Computed values

Compound, Space group, Theory, Volume per atom [A^3/atom], observed
GaPd₅CsTe₂, P4/mmm, r2SCAN+rVV10, 22.1, -
SiO2, C2/m, r2SCAN+rVV10, 12.4, SiO2 (P3121): volume = 12.58 Å³/atom (diffraction)
indium(I) tetrafluoroborate, I4₁/amd, r2SCAN+rVV10, 14.6, InBF4 (Pnma): volume = 16.09 Å³/atom (diffraction)
defect chalcopyrite mercury gallium telluride, I4̄, r2SCAN, 32.7, -
Pb₃K, Pm3̄m, r2SCAN, 31.9, -
InLuSrTe₃, C2/m, HSE06, 34.3, -
PdBaP₂, Cmcm, r2SCAN, 23.9, -
Cs5GeP3, P-62m, r2SCAN+rVV10, 42.2, Cs5GeP3 (Pnma): volume = 37.21 Å³/atom (diffraction)
Be₂SrAs₂, P3̄m1, r2SCAN+rVV10, 18.9, -
KTaS2, P63/mmc, r2SCAN, 19.9, -
BiLiNa₂Sb₂, P4/mmm, r2SCAN, 25.1, -
AlY₂Si₂, Immm, PBE, 20.4, volume = 20.17 Å³/atom (diffraction)